Simulation summary

DFT (PBE) run on In3Al3PAs5 (Pmm2), neutral As monovacancy (site 5 of 5), 24-atom supercell finished: mean outward relaxation of the nearest neighbours around the defect = -0.117 Å, largest atomic shift in the host crystal = 0.941 Å
HSE06@PBE run on (11-20) SrCaBr4 surface (R-3m), t_film = 5.2 Å finished: VBM depth below vacuum = 7.03 eV
DFT (PBE) run on MoP (P-6m2) finished: density of states N(E) averaged over approximately EF ± 0.2 eV = 0.376 states/eV per atom, ⟨vF⟩ = 6.399 10⁵ m/s
SevenNet-0 (machine-learned potential) run on SrCuO2 (Cmcm), neutral Li interstitial, 32-atom cell, from the pure elements finished: E_f = -1.07 eV
DFT (r2SCAN) run on Pb4HfZrTi2O12 (I4mm) finished: formation enthalpy = -2.63 eV/atom
hybrid DFT (HSE06) run on (010) MgZn2O3 surface (Imm2), t_film = 4.9 Å finished: electron affinity χ = 3.39 eV
DFT (PBEsol) run on Ca2CuO3 (Immm) finished: mean atomic volume = 12.3 Å3/atom [measured: volume 12.56 Å³/atom (diffraction)]
PBE+D3 run on Bi2Te3 (R-3m), two-dimensional structure, thickness of 2 layers finished: VBM depth below vacuum = 5.15 eV [measured: Bi2Te3 (R-3m): ionisation energy 5.3 eV (photoemission threshold)]
DFT (PBE) run on HfSiC2 (R3m), neutral Hf monovacancy, 28-atom supercell finished: total magnetic moment per cell = 2 μ_B, maximum spin magnetic moment on a single atom = 0.235 μ_B
DFT (PBEsol) run on (11-20) Al2AsSb surface (R3m), t_film = 6.3 Å finished: surface energy σ = 0.70 J m-2
hybrid DFT (HSE06) run on CsCl-type CsI (Pm-3m), neutral Cs interstitial, 32-atom cell finished: theoretical largest energy gap near the Fermi level = 4.275 eV, theoretical energy of the lowest unoccupied state relative to the highest occupied state = 0.000 eV, maximum spin magnetic moment on a single atom = 0.017 μ_B [measured: undoped CsI (Pm-3m): band gap 6.2 eV]
PET-OMat-S+D3(BJ) (machine-learned potential) run on Cd2STe (P-4m2) finished: incompressibility = 48 GPa
PET-OMAD-S (machine-learned potential) run on HfZr2TaS8, Sc substituting for Zr (site 1 of 2) in a sheet, 1 in 4 finished: substitution energy E_sub = -0.39 eV
DFT (LDA) run on Li2SiGeO5 (Cc) finished: ΔH_mix relative to Li2Si2O5 (Ccc2) and Li2Ge2O5 (Ccc2) = 4.078 meV/atom
DFT (PBE) run on (10-10) TaTiB2 surface (R-3m), t_film = 3.7 Å finished: density of states N(E) averaged over approximately EF ± 0.2 eV = 0.656 states/eV per atom
DFT (PBEsol) run on Cd2MgZnTe4 (I-4) finished: theoretical bandgap energy = 1.19 eV